With PBE+D3(BJ), we obtain for ordered In0.5Al0.5S0.25Se0.75 (#156) a formation enthalpy of -0.59 eV/atom.
Calculations on CsSnIClBr (#47) ((1,1) superlattice) with PBEsol yield a formation enthalpy of -1.30 eV/atom.
Calculations on CuPt-ordered Ga0.5Al0.5As (#160) with SevenNet-l3i5 (machine-learned potential) yield a volume per atom of 23.7 A^3/atom.
With r2SCAN, we obtain for PtRuNi2Si2Ge2 (#6) ((1,1) superlattice) (remark: doubtful: it includes the strain energy of another functional's geometry) a formation enthalpy of -0.42 eV/atom.
With PBE+D3(BJ), we obtain for an ultrathin sheet of PtSSe (bilayer, parallel stacking, Se over Se) (remark: doubtful) an ionization energy of 5.69 eV.
Calculations on ordered Sr0.5Ca0.5CoO2 (#123) ((2,2) superlattice) with BLYP yield a volume per atom of 13.1 A^3/atom.
Calculations on AlYO3 (#167) with PBEsol yield a formation enthalpy of -3.41 eV/atom. Experiment gives AlYO3 (perovskite, Pnma) a formation enthalpy of -1813.4 kJ/mol (298 K).
Calculations on ordered Zr0.5Ti0.5Ge (#38) with LDA yield a formation enthalpy of -0.61 eV/atom.
With PBEsol, we obtain for ordered CsCdBr1.5Cl1.5 (#166) ((2,2) superlattice) a formation enthalpy of -1.44 eV/atom.
With rev-vdW-DF2, we obtain for PbSnF2I2 (#99) an electron effective mass of 0.37 m0.
With RPBE, we obtain for NbWAlC (#186) a D(E) averaged from about 0.4 eV below to about 0.4 eV above EF of 0.423 states/eV per atom.
With PET-OMat-S (machine-learned potential), we obtain for Ag2Cu2NiPdSn2 (#6) ((1,1) superlattice) a G_Hill of 25.88 GPa, an E_Hill of 71.88 GPa, a highest zone-center phonon frequency of the computed cell of 189.1 cm-1, a Poisson's ratio from the Hill-averaged bulk and shear moduli of 0.389, a longitudinal wave speed cL in a polycrystal of 3.842 km/s and a transverse acoustic velocity vT in polycrystalline form of 1.640 km/s.
Calculations on an ultrathin sheet of boron nitride with HSE06 (remark: doubtful: the step to a band edge, which was taken from another method's bands, may not hold here) yield an ionization energy of 6.59 eV.
Calculations on ordered Si0.5Ge0.5 (#51) ((4,4) superlattice) with r2SCAN yield a volume per atom of 21.4 A^3/atom.
With PBE, we obtain for ZnGeAsP (#81) ((2,2) superlattice) an electron effective mass of 0.04 m0.
Calculations on Ta2SiGe (Pmm2) with PBE yield a formation enthalpy of -0.21 eV/atom.
With r2SCAN, we obtain for ordered TiMo0.5W0.5SeS (#156) ((1,1) superlattice) a formation enthalpy of -0.67 eV/atom.
Calculations on face-centered cubic palladium with r2SCAN yield a volume per atom of 15.0 A^3/atom. When it is measured, the volume is 14.75 Å³/atom (diffraction).
With MEAM (force field), we obtain for MnNi6Co (Amm2) a ΘD (elastic) of 459.0 K.
Calculations on PbSnSeS (#123) with SevenNet-l3i5 (machine-learned potential) yield a volume per atom of 27.4 A^3/atom.
With LDA, we obtain for alpha-tin(II) oxide a D(E) averaged from about 0.4 eV below to about 0.4 eV above EF of 0.055 states/eV per atom.
Calculations on InGaNAs (#25) with MACE-MPA-0 (machine-learned potential) (remark: doubtful: it relaxed to a cell whose proportions differ from the given one's by over 8%) yield a volume per atom of 19.0 A^3/atom.
Calculations on YFeCuNi3 (#187) with LDA yield a D(E) averaged from about 0.4 eV below to about 0.4 eV above EF of 0.901 states/eV per atom, an electron spin polarization in an energy window around EF of -37.31 % and a highest spin moment of any atom of 2.228 μ_B.
Calculations on MgSiS3 (#9) with PBEsol (remark: doubtful) yield a directional harmonic mean hole mass ⟨1/mh*⟩⁻¹ of 1.739 m0.